Calculated properties

PET-OMAD-S (machine-learned potential) gives GaAl$_{2}$N$_{3}$ (P3m1) a formation energy per atom of -1.2 eV/atom. SevenNet-0 (machine-learned potential) predicts that LaFeGe (P$\bar{6}$2m) has a bulk elastic modulus of 56 GPa. r2SCAN+rVV10 predicts that Al3NbC4 (Cmmm) (remark: doubtful: it includes the strain energy of another functional's geometry) has a formation energy per atom of 0.1 eV/atom. rSCAN predicts that Al$_{4}$N$_{2}$AsSb (P$\bar{4}$2m) has a N(E) within ~0.2 eV of E$_{F}$ of 0.224 states/eV per atom. vdW-DF-cx gives ZrTi$_{2}$VC$_{4}$ (Pmmm) ((001) plane strained biaxially by -2.4%) a cell volume per atom of 10 Å³ per atom. PW91 gives CuAu-ordered InGaP$_{2}$ a cell volume per atom of 24 Å³ per atom. SevenNet-0 (machine-learned potential) predicts that Li$_{2}$PtC$_{2}$ (P$\bar{3}$m1) has a cell volume per atom of 14 Å³ per atom. SevenNet-0 (machine-learned potential) predicts that HfZrSiO$_{6}$ (P3m1) has a cell volume per atom of 10 Å³ per atom. DFT-r2SCAN gives InAl$_{3}$P$_{2}$As$_{2}$ (Pmm2) (at 0.5 GPa) a cell volume per atom of 23 Å³ per atom. DFT-PBEsol predicts that SnSi$_{2}$GeSe$_{8}$ (P2) has a crystal density of 4.088 g/cm^3, a mean NN distance of 2.331 Å, a cell length a of 6.174 Å, a cell parameter along the b axis of 9.411 Å, a c-axis length of 6.218 Å and a β angle of the conventional unit cell of 98.73 degrees. DFT-PBEsol predicts that Sr$_{3}$CuFe$_{2}$O$_{6}$ (P4/mmm) ((001) plane strained biaxially by -0.8%) has a strain along the (001) plane normal of 0.740 %. DFT-PBE predicts that Al2CS (R3m) (-1% uniaxial strain along [1-100]) has a strain averaged over the two transverse directions of 0.228 %. HSE06@PBE predicts that ferruccite (sodium tetrafluoroborate) has a computed band gap of 10.3 eV. PET-MAD-S 1.6 (machine-learned potential) gives hexagonal close-packed palladium a lowest optical phonon frequency at Γ (imaginary shown as negative) of 71.37 1/cm. DFT-r2SCAN gives Li$_{5}$NCl$_{2}$ (R$\bar{3}$m) a computed band gap of 2.6 eV. Experiment gives Y2MnNiO6 (P21/c) a saturation moment per atom of 0.497 μB (polycrystal, 5 K, magnetization up to 5 T). DFT-r2SCAN predicts that double perovskite Y$_{2}$MnNiO$_{6}$ has a magnetization M of 0.5 μB/atom. PET-MAD-S 1.6+D3(BJ) (machine-learned potential) predicts that Rb$_{4}$TiPtBr$_{12}$ (P$\bar{3}$m1) has a cell volume per atom of 31 Å³ per atom. DFT-PBE predicts that cubic rubidium nickel fluoride (Pm$\bar{3}$m) has a m$_{e}$* of 2.27 m0. DFT-r2SCAN predicts that LaNiSi (I4$_{1}$md) ((001) plane strained biaxially by -4.5%) has a strain along the (001) plane normal of 4.848 %. mBJ predicts that YScInN$_{3}$ (Cm) (strained +4.5% in shear between [001] and [010]) has a m$_{e}$* of 0.47 m0. DFT-PBE predicts that a sheet of Sb$_{8}$Se$_{6}$Te$_{5}$S (biaxial in-plane strain ε = +3%) (remark: doubtful) has an IP of 4.7 eV. MACE-MPA-0+D3(BJ) (machine-learned potential) gives Al$_{4}$PAsSb$_{2}$ (Cm) ((100) plane strained biaxially by +2%) an energy relative to the unstrained structure of 7.948 meV atom⁻¹ and a direction-averaged in-plane stress σ$_{ip}$ (positive for tension) of 2.514 GPa. WC gives Pt$_{2}$Ni$_{2}$SiGe$_{3}$ (Pm) ((010) plane strained biaxially by +1.5%) a N(E) within ~0.2 eV of E$_{F}$ of 0.322 states/eV per atom. PET-OMat-S (machine-learned potential) gives HfTa$_{3}$O$_{8}$ (C2/m) a bulk elastic modulus of 236 GPa. DFT-PBE gives Na$_{2}$In$_{2}$O$_{3}$Se (Imm2) (remark: doubtful: the gap is so narrow that the bands may be inverted) a hole effective mass m$_{h}$* harmonically averaged over directions of 3.284 m0. When Si0.5Ge0.5 (diamond-type random alloy, Fd-3m) is measured, the highest zone-centre phonon is 490 cm⁻¹ (film, 300 K, Raman scattering). DFT-PBEsol predicts that SiGe (P3m1) (-2% uniaxial strain along [0001]) (remark: without LO-TO splitting) has a top zone-centre optical mode of 485 1/cm. HSE06@PBE predicts that Mg$_{3}$Al$_{2}$N$_{4}$ (C2/c) ((100)-plane biaxial strain: +3%, cell clamped out of plane) has a computed band gap of 3.4 eV. LAK predicts that Hf$_{5}$ZrN$_{6}$ (C2/m) has a computed band gap of 0.0 eV. DFT-PBE gives Ge$_{5}$SiN$_{8}$ (F$\bar{4}$3m) (+1.5% [001] uniaxial strain) a cell volume per atom of 10 Å³ per atom. PBEsol+D3 predicts that In$_{3}$GaSe$_{4}$ (P3m1) (remark: doubtful: the gap is so narrow that the bands may be inverted) has a m$_{e}$* of 0.06 m0. PBE+D3(BJ) gives Y$_{4}$S$_{3}$Te$_{3}$ (R3m) (remark: doubtful: the gap is so narrow that the bands may be inverted) a hole effective mass m$_{h}$* harmonically averaged over directions of 0.386 m0. DFT-r2SCAN gives TiNb4VN6 (Pmm2) (at 12 GPa) a N(E) within ~0.4 eV of E$_{F}$ of 0.488 states/eV per atom.